First-principles data

[DD-RSH-CAM with spin-orbit coupling] ZnRbCl₃ (P2₁): calculated band gap = 8.68 eV
[RPA, on RPBE's structures] Rh₄Ru (R3̄m), (0001) surface plane, sites: 2: adsorption energy of CO in the RPA = -1.58 eV
[HSEsol] Al₂SbP (I4̄2d): magnetic moment = 0.00 μB/atom
[r2SCAN] Hf3CuSi3 (C2/m): volume = 16.1 Å³/atom
[HSE06, as a correction to r2SCAN+rVV10] V₃ScO₉ (P2₁/m), (021) surface plane (remark: about 0.4 eV less on a face of like energy; the crystal distorts in a learned potential): ionisation energy by HSE06 = 8.69 eV, electron affinity by HSE06 at the most stable face = 6.76 eV
[derived from r2SCAN, and from the RPA on the lowest face (on RPBE's orbitals, with r2SCAN's relaxation)] fluorite-type radium fluoride: Griffith toughness by the RPA = 0.204 MPa √m
[HSE06] AlGa₇O₁₂ (P1̄): calculated band gap with spin-orbit coupling = 4.38 eV
[r2SCAN+rVV10] Sn₄CaTe₅ (R3̄m): density = 5.95 g/cm³, energy above competing phases = 26 meV/atom, cohesive energy = 3.42 eV/atom
[r2SCAN+rVV10] BiSr₂ (I4/mmm): shear modulus = 21 GPa, Young's modulus = 51 GPa
[r2SCAN] DyCd4 (Imma): density = 8.83 g/cm³, energy above competing phases = 24 meV/atom, states at Fermi level = 0.55 per eV per atom
[r2SCAN+rVV10] CdBaSb₂ (Pnma), (410) surface plane: work function = 3.74 eV
[r2SCAN] Ag₄Sr₃Ba (Pm), (012) surface plane: surface energy = 0.51 J/m2
[HSE06+D3] Hg2ZnTe3 (Cc): calculated least direct gap = 0.77 eV, calculated band gap with spin-orbit coupling = 0.48 eV, density = 7.51 g/cm³, energy above competing phases = 3 meV/atom
[r2SCAN+rVV10] Bi₈La₄Li₃ (P4̄m2), (114) surface plane: work function = 4.11 eV
[HSE06] orthorhombic lanthanum lutetium oxide: calculated least direct gap = 6.37 eV, calculated band gap with spin-orbit coupling = 6.33 eV [experimental value: optical gap 5.6 eV (at an unstated temperature, on a single crystal), optical gap 5.6 eV (perovskite)]
[r2SCAN] In₅Rh₂Sc₄ (P2/m): volume = 21.1 Å³/atom